Computed values

AlB₃N₄ [Imm2, orthorhombic] was studied in PBE+D3(BJ), where its computed band gap equals 2.4 eV.

Within DFT-HSE06, BiSbS₃ [Cm, monoclinic] is found to have a computed lowest direct band-gap energy E_dir of 1.175 eV.

Within DFT-r2SCAN, a 2D sheet of WS₂ (tungsten(IV) sulfide) (biaxial strain ε_∥ = +2%) is found to have a strain energy per atom of 13.36 meV atom⁻¹ and a mean in-plane 2D stress (positive = tensile) of 3.582 N/m.

Within MACE-MPA-0 (machine-learned potential), ScFePd [Imma, orthorhombic] is found to have an average volume per atom of 16 Å³/atom.

CrRuCl₆ [R3, rhombohedral] was studied in DFT-PBE (remark: doubtful: it includes the strain energy of another functional's geometry), where its formation energy equals -0.9 eV atom⁻¹.

BSb [P-6m2] was studied in rev-vdW-DF2 (remark: doubtful: the gap is so narrow that the bands may be crossed or inverted), where its computed lowest direct band-gap energy E_dir equals 0.257 eV.

rock-salt rubidium chloride (P = 0.5 GPa) was studied in PET-OMat-S (machine-learned potential), where its average volume per atom equals 36 Å³/atom. In experiments on RbCl (Fm-3m) at ambient pressure, the volume is 35.63 Å³/atom (diffraction).

Within GFN1-xTB (tight binding), Ge₃C [C2/m, monoclinic] (remark: without LO-TO splitting) is found to have a top zone-centre optical mode of 966 cm^-1.

Within PET-OMAD-S (machine-learned potential), K₄AgAuSbAs [Cm, monoclinic] (biaxially strained by -0.75% in the (001) plane) is found to have a strain energy per atom of 0.393 meV atom⁻¹ and a direction-averaged in-plane stress σ_ip (positive for tension) of -0.277 GPa.

Within MACE-MPA-0 (machine-learned potential), L12 NbRu₃ is found to have a B_0 of 248 GPa.

CsLaTe₂ [R-3m, rhombohedral] was studied in MACE-MPA-0+D3(BJ) (machine-learned potential), where its G_Hill equals 15.30 GPa, its E_VRH equals 38.61 GPa, its c11 equals 50.54 GPa, its c12 equals 15.56 GPa, its c13 equals 17.42 GPa and its c33 equals 41.79 GPa.

Within GFN1-xTB (tight binding), SnSi₂Ge₃ [Cm, monoclinic] (Cm ordering) is found to have a G_Hill of 32.22 GPa, an E_VRH of 84.10 GPa, a highest Γ-point phonon frequency of the simulation cell of 350.2 cm^-1, an energy relative to the Cc ordering of 12.87 meV atom⁻¹, a Poisson's ratio (Voigt–Reuss–Hill average) of 0.305 and an empirical-model Hv of 4.865 GPa.

Within DFT-r2SCAN, KScSiO₄ [P6₃, hexagonal] is found to have a theoretical density of 2.497 g/cc, an average nearest-neighbour interatomic distance of 1.854 Å, an a-axis lattice constant of 5.390 Å, a lattice parameter c of 9.311 Å and an avg. NN distance at the Sc site (4 neighbors) of 1.968 Å.

Within DFT-PBEsol, GaAl₃N₄ [Pm, monoclinic] (biaxially strained by -1% in the (010) plane) is found to have an electron effective mass m* of 0.28 m0.

Within DFT-PBE, In₃Ga₅Sb₈ [Pm, monoclinic] (uniaxially strained by -0.5% along [001]) is found to have an average volume per atom of 32 Å³/atom.

ScN [Fm-3m] (at 9 GPa) was studied in AM05, where its DOS at E_F equals 0.033 states/eV per atom.

Ga₅InN₆ [P3m1, trigonal] (biaxially strained by -1% in the (0001) plane) was studied in DFT-r2SCAN, where its average volume per atom equals 12 Å³/atom.

MgAs2O6 [P42/mnm] was studied in MACE-MPA-0 (machine-learned potential), where its average volume per atom equals 10 Å³/atom.

Within PET-OMat-S (machine-learned potential), Nb₂CN [P3m1, trigonal] (uniaxial [1-100] strain of +3.6%, laterally clamped) is found to have a strain energy per atom of 14.72 meV atom⁻¹ and a longitudinal stress in uniaxial tension (+) or compression (−) of 9.423 GPa.

Within PBE0, hexagonal zinc(II) sulfide is found to have a computed lowest direct band-gap energy E_dir of 3.966 eV. Measurements on it find a band gap of 3.91 eV (2H, 2 K, gap at Gamma).

ZrTaGe₂ [Pmmm, orthorhombic] was studied in PET-OMAD-S (machine-learned potential) (remark: without LO-TO splitting), where its top zone-centre optical mode equals 291 cm^-1.

Within DFT-PBEsol, CaMgGe₂Si₂ [R3m, rhombohedral] (uniaxially strained by -4.5% along [1-100]) is found to have a density of states within about 0.2 eV of the Fermi energy of 0.224 states/eV per atom, a strain energy per atom of 13.45 meV atom⁻¹ and a longitudinal stress in uniaxial tension (+) or compression (−) of -4.416 GPa.

Within DFT (LDA), PbHgTe₂ [R3m, rhombohedral] (biaxially strained by +2.4% in the (0001) plane) is found to have a computed band gap of 0.5 eV.

Within MACE-MPA-0 (machine-learned potential), SnSi₃CGe₃ [Cm, monoclinic] is found to have a B_0 of 62 GPa.